In3CuP2S2 (P-4m2, #115) by DFT-r2SCAN → mean phonon frequency 195 cm-1, Debye temperature of the mean phonon frequency 374 K, widest phonon gap 42 cm-1, zero point energy 36.2 meV/atom, isochoric specific heat at 298 K 0.341 J/(g K)
AlCa2SbO6 (P2_1/c, #14), electrons by r2SCAN + SOC → Seebeck coefficient at 900 K (doping 1e+18 per cm³) -555 μV/K, Seebeck coefficient at 900 K (doping 1e+19 per cm³) -358 μV/K, Seebeck coefficient at 900 K (doping 1e+20 per cm³) -174 μV/K
Sr2TiIrO6 (C2/m), at 600 K by DFT-r2SCAN → cubic forces at classical thermal displacements percent of harmonic 20, four phonon percent of heat carrying phonons scattering 25, tunnelling percent of conductivity 25
Sn2Cu4Sr (I4/mcm, #140) by r2SCAN + SOC (remark: The undoped crystal's own electrons and holes change the coefficient by 10 μV/K or more up to 10²¹ per cm³ at 300 K, up to 10²¹ at 600 K and up to 10²¹ at 900 K, and the second set's often at heavier doping and lower temperature too. Those values, of which some even have their sign reversed, hang on the overlap, and on giving electrons and holes the same relaxation time. r2SCAN can close a real gap) → undoped Seebeck coefficient (300 K) -1 μV/K, undoped Seebeck coefficient (600 K) -2 μV/K, undoped Seebeck coefficient (900 K) -4 μV/K
LiMgAs (F-43m) by DFT-r2SCAN → energy of formation -0.9 eV/atom
Cs2UO2Br4 (P21/c) by r2SCAN+rVV10 → vibrational free energy (50 K) 27 meV/atom, vibrational free energy (100 K) 18 meV/atom, vibrational free energy (200 K) -13 meV/atom, vibrational free energy (298 K) -56 meV/atom, vibrational free energy (600 K) -227 meV/atom, vibrational free energy (1000 K) -514 meV/atom
TlRbO2 (R-3m, #166), holes by r2SCAN + SOC (remark: The undoped crystal's own electrons and holes change the coefficient by 10 μV/K or more up to 10¹⁸ per cm³ at 900 K, and the second set's often at heavier doping and lower temperature too. Those values hang on the gap, and on giving electrons and holes the same relaxation time. r2SCAN usually makes a gap too narrow. HSE06 gives these bands a gap of 2.02 eV) → Seebeck coefficient at 300 K (doping 1e+18 per cm³) 756 μV/K, Seebeck coefficient at 300 K (doping 1e+19 per cm³) 558 μV/K, Seebeck coefficient at 300 K (doping 1e+20 per cm³) 364 μV/K, Seebeck coefficient at 300 K (doping 1e+21 per cm³) 189 μV/K
C16 Zr2Ni (I4/mcm) by DFT-r2SCAN → resistivity rise at 300 K 0.35 % per K, resistivity at 77 K 16 μΩ cm, resistivity of 8nm wire along best of three axes at 300 K 92 μΩ cm, current weighted mean free path at 300 K 2.1 nm, Drude lifetime at 300 K 5.9 fs, electronic thermal conductivity by Wiedemann Franz at 300 K 8.3 W/(m K)
Fe4CaO6 (Cmcm, #63) by r2SCAN+U → rms displacement along one axis at 0 K (Ca) 0.047 Å, rms displacement along one axis at 0 K (Fe) 0.041 Å, rms displacement along one axis at 0 K (O) 0.056 Å
AlInZnTe3Se (P1, #1) by HSE06 + SOC → undoped Seebeck coefficient with scattering by density of states (900 K) -100 μV/K
CoKCs2Cl6 (Immm, #71) by r2SCAN+U+rVV10 → isochoric specific heat at 298 K 0.414 J/(g K)
iridarsenite (IrAs2) (P21/c), electrons by HSE06 + SOC → highest power factor over relaxation time (with a coefficient of at least 100 microvolt per K, 300 K) 12 ×10¹⁰ W/(m K² s)
PdSeO3 (palladium selenite) (C2/m, #12) by r2SCAN and r2SCAN+rVV10 → highest polar longitudinal frequency 830 cm-1
UPr3O6Cl3 (P6_3/m, #176) by DFT-r2SCAN → rms displacement along one axis at 0 K (Pr) 0.034 Å, rms displacement along one axis at 0 K (U) 0.027 Å, rms displacement along one axis at 0 K (O) 0.057 Å, rms displacement along one axis at 0 K (Cl) 0.057 Å
HoAuSn (F-43m) by DFT-r2SCAN → mean on site force constant (Ho) 133 N/m, mean on site force constant (Au) 116 N/m, mean on site force constant (Sn) 117 N/m
PbV2O6 (lead metavanadate) (C2/m, #12), electrons by r2SCAN + SOC (remark: The electrons are so heavy that they may hop rather than move in bands, which the calculation assumes) → highest power factor over relaxation time (300 K) 13 ×10¹⁰ W/(m K² s), highest power factor over relaxation time (600 K) 16 ×10¹⁰ W/(m K² s), highest power factor over relaxation time (900 K) 15 ×10¹⁰ W/(m K² s)
KHg2O2I (P6222), at 300 K by r2SCAN+rVV10 → median speed (heat carriers along the best direction) 1.2 km/s, median lifetime (heat carriers along the best direction) 3.8 ps
Y2TeS2 (Immm), at 300 K by r2SCAN+rVV10 → lattice thermal conductivity (a) 5.5 W/(m K), lattice thermal conductivity (b) 5.6 W/(m K), lattice thermal conductivity (c) 3.3 W/(m K)
UH12C8O6 (P-1, #2), electrons by HSE06 + SOC (remark: The electrons are so heavy that they may hop rather than move in bands, which the calculation assumes) → Seebeck coefficient at 600 K (doping 1e+18 per cm³) -796 μV/K, Seebeck coefficient at 600 K (doping 1e+19 per cm³) -598 μV/K, Seebeck coefficient at 600 K (doping 1e+20 per cm³) -399 μV/K, Seebeck coefficient at 600 K (doping 1e+21 per cm³) -195 μV/K
HoCuSb2 (P4/nmm) by DFT-r2SCAN → phonon energy below which half of the resistivity at 77 K lies 11 meV
Mg2CaSb2 (P-3m1, #164), at 300 K by r2SCAN+rVV10 → lattice thermal conductivity (a) 6.0 W/(m K), lattice thermal conductivity (b) 6.0 W/(m K), lattice thermal conductivity (c) 5.5 W/(m K); vs observed: thermal conductivity = 4.55 W/(m K) (polycrystal, 295 K, laser flash)
ZnMg4O5 (C2/m, #12), holes by HSE06 + SOC → Seebeck coefficient at 300 K (doping 1e+18 per cm³) 673 μV/K, Seebeck coefficient at 300 K (doping 1e+19 per cm³) 476 μV/K, Seebeck coefficient at 300 K (doping 1e+20 per cm³) 291 μV/K, Seebeck coefficient at 300 K (doping 1e+21 per cm³) 142 μV/K
CuZn2P2O8 (P-1, #2) by DFT-r2SCAN → rms displacement along one axis at 298 K (Cu) 0.082 Å, rms displacement along one axis at 298 K (Zn) 0.086 Å, rms displacement along one axis at 298 K (P) 0.070 Å, rms displacement along one axis at 298 K (O) 0.089 Å
AlLaBaO4 (P2_12_12_1, #19) by DFT-r2SCAN (remark: without LO-TO splitting) → top optical phonon 792 cm-1